DFT results

1. CaPb3Se4 in Cmmm: r²SCAN+rVV10 rigidity modulus 30 GPa, modulus of elasticity 77 GPa
2. O12RuSm6 in R-3: DFT (r2SCAN) formation energy per atom -3.18 eV atom⁻¹
3. HMgNa3O8P2 in P-1: r²SCAN+rVV10 calculated energy band gap 5.84 eV
4. Ag2CdSSe3Sn in Cm: hybrid DFT (HSE06) calculated E_g (direct) 0.82 eV
5. hexagonal barium aluminum oxide in P63: BSE on r²SCAN O K-edge linear dichroism 0.76 Mb, energy of the first O K-edge peak below the conduction band minimum (BSE) 0.4 eV
6. Ca2O6RuTb in P21/c: DFT (r2SCAN) formation energy per atom -2.72 eV atom⁻¹
7. chalcopyrite CuAlS2 in I-42d: r²SCAN+rVV10 mean atomic volume 18.2 Å³ per atom [experiment: volume 18.38 Å³/atom (diffraction)]
8. AlAsGaP in R3m: hybrid DFT (HSE06) magnetization M 0.00 μB/atom
9. MgCdSeS in P3m1: strained cells' levels (r²SCAN, without spin-orbit coupling) deformation potential constant E_1 for electrons 3.3 eV
10. BiSbTe3 in Pnma: HSE06+D3 calculated E_g (direct) 0.84 eV, theoretical density 7.60 g cm⁻³, energy above the convex hull of competing phases 37 meV atom⁻¹
11. YZr2Sn in Fm-3m, (331) surface: DFT (r2SCAN) surface energy per unit area 0.85 J m-2
12. AlLa3O6 in Cmc21: r²SCAN+rVV10 maximum electromechanical coupling coefficient k_t² 0.1 %, maximum longitudinal piezoelectric coefficient d_33 1.63 pC/N, e_33,max 0.15 C/m2, maximum effective transverse piezoelectric coefficient e31,f 0.37 C/m2, maximum piezoelectric voltage constant g_33 10.8 mV m/N, maximum piezoelectric energy-harvesting FOM (e31,f)²/(ε_0ε_r) 1.0 GPa